First-principles data

Compound, Symmetry, Case, Method, Remark, Result, measured
orthorhombic W3Re, "Immm, orthorhombic", "+4.5% uniaxial strain along [001], other dimensions held", DFT-PBEsol, -, "density of states within about 0.2 eV of the Fermi level 0.658 states/eV per atom; mean Fermi velocity 5.924 10⁵ m/s; energy relative to the unstrained cell 48.87 meV/atom; uniaxial stress, positive in tension 21.60 GPa", -
C40 vanadium disilicide, "P6222, hexagonal", +3% biaxial strain in the (0001) plane, DFT-PBEsol, -, "density of states within about 0.2 eV of the Fermi level 0.554 states/eV per atom; energy relative to the unstrained cell 27.40 meV/atom; mean in-plane stress, positive in tension 11.09 GPa", -
tetragonal Fe5Co4Pd, "P4/mmm, tetragonal", -, DFT-PBEsol, -, density of states within about 0.2 eV of the Fermi level 0.702 states/eV per atom; spin polarisation near the Fermi level -55.92 %; largest spin moment on one atom 2.908 μB, -
Mo2Co, Fm-3m, at 3 GPa, DFT (LDA), -, density of states within about 0.2 eV of the Fermi level 1.229 states/eV per atom; mean Fermi velocity 3.498 10⁵ m/s, -
MoPI, P-6m2, at 1.5 GPa, PBE+D3(BJ), -, density of states within about 0.2 eV of the Fermi level 0.661 states/eV per atom, -
bcc Fe, Im-3m, -, DFT-PBE, -, density of states within about 0.2 eV of the Fermi level 0.934 states/eV per atom; mean Fermi velocity 4.195 10⁵ m/s; spin polarisation near the Fermi level 45.41 %; largest spin moment on one atom 2.137 μB, "ordered moment 2.18 μB (for Fe, spin moment, 3d plus 4s, neutron diffraction)"
kesterite-type copper nickel tin sulfide, -, "-2.25% biaxial strain in the (001) plane, other dimensions held", DFT-PBEsol, -, "density of states within about 0.2 eV of the Fermi level 0.688 states/eV per atom; largest spin moment on one atom 0.000 μB; mean in-plane stress, positive in tension -4.445 GPa", -
CuPt-type Ga2AsSb, -, "-2.25% biaxial strain in the (0001) plane, other dimensions held", DFT (LDA), -, "density of states within about 0.2 eV of the Fermi level 0.018 states/eV per atom; energy relative to the unstrained cell 12.96 meV/atom; mean in-plane stress, positive in tension -3.908 GPa", -
hexagonal Pd6Ge2Si, "P-62m, hexagonal", +1.2% biaxial strain in the (0001) plane, DFT-PBE, -, "density of states within about 0.2 eV of the Fermi level 0.257 states/eV per atom; mean in-plane stress, positive in tension 1.847 GPa", -
KAlRu2O6, Imm2, -0.5% biaxial strain in the (001) plane, DFT-r2SCAN, "doubtful: the average over energy may be far from the value at the Fermi level itself, and can even change the other way", density of states within about 0.2 eV of the Fermi level 0.573 states/eV per atom, -
monoclinic Ag2NiSn, "Pm, monoclinic", +1.5% biaxial strain in the (001) plane, DFT (LDA), -, density of states within about 0.2 eV of the Fermi level 0.424 states/eV per atom, -
trigonal TaSnS3Se, "P3m1, trigonal", -, DFT-PBE, -, density of states within about 0.2 eV of the Fermi level 0.348 states/eV per atom, -
orthorhombic HfPtGe2, "Pmn21, orthorhombic", "+2% biaxial strain in the (001) plane, other dimensions held", DFT-r2SCAN, -, "density of states within about 0.2 eV of the Fermi level 0.360 states/eV per atom; energy relative to the unstrained cell 12.36 meV/atom; mean in-plane stress, positive in tension 5.487 GPa", -
orthorhombic Cr3B4, "Immm, orthorhombic", +1.5% biaxial strain in the (100) plane, optB86b-vdW, -, "density of states within about 0.2 eV of the Fermi level 0.670 states/eV per atom; energy relative to the unstrained cell 7.026 meV/atom; mean in-plane stress, positive in tension 9.501 GPa", -
cubic NiMg, "Pm-3m, cubic", -, DFT-PBE, -, density of states within about 0.2 eV of the Fermi level 0.648 states/eV per atom, -
orthorhombic Ca2GaSn, "Amm2, orthorhombic", -, WC, -, density of states within about 0.2 eV of the Fermi level 0.321 states/eV per atom; mean Fermi velocity 4.359 10⁵ m/s, -
body-centered cubic nickel, -, -, revPBE, -, density of states within about 0.2 eV of the Fermi level 1.649 states/eV per atom; mean Fermi velocity 2.674 10⁵ m/s; spin polarisation near the Fermi level -71.62 %; largest spin moment on one atom 0.626 μB, "Ni (Fm-3m): ordered moment 0.62 μB (for Ni, neutron scattering)"
L10 NbIr, -, -, DFT (LDA), -, density of states within about 0.2 eV of the Fermi level 0.805 states/eV per atom; mean Fermi velocity 6.267 10⁵ m/s, -
tetragonal ZrHfC2, "P4/mmm, tetragonal", on the lattice of ZrTiC2, DFT-PBE, -, density of states within about 0.2 eV of the Fermi level 0.138 states/eV per atom; shear modulus (Hill average) 207.5 GPa; Young's modulus (Hill average) 512.5 GPa; elastic constant C11 580.7 GPa; elastic constant C12 235.5 GPa; elastic constant C13 142.1 GPa, -
NbAg, R-3m, -, DFT-PBEsol, -, density of states within about 0.2 eV of the Fermi level 0.855 states/eV per atom; mean Fermi velocity 5.700 10⁵ m/s; energy relative to the Pmma structure 22.68 meV/atom, -
trigonal Cd2Bi2Te5, "P-3m1, trigonal", +1.5% uniaxial strain along [1-100], rev-vdW-DF2, doubtful, density of states within about 0.2 eV of the Fermi level 0.097 states/eV per atom, -
B2 nickel monoaluminide, "Pm-3m, cubic", -1% uniaxial strain along [111], DFT-PBEsol, -, "density of states within about 0.2 eV of the Fermi level 0.404 states/eV per atom; mean Fermi velocity 7.489 10⁵ m/s; energy relative to the unstrained cell 1.199 meV/atom; uniaxial stress, positive in tension -3.234 GPa", -
tetragonal Fe2ZrSi2, "I4/mmm, tetragonal", +2.4% biaxial strain in the (001) plane, rev-vdW-DF2, -, "density of states within about 0.2 eV of the Fermi level 0.547 states/eV per atom; mean in-plane stress, positive in tension 6.593 GPa", -
A15 triniobium aluminide, -, -1% biaxial strain in the (110) plane, DFT-PBEsol, -, "density of states within about 0.2 eV of the Fermi level 1.344 states/eV per atom; mean in-plane stress, positive in tension -1.679 GPa", -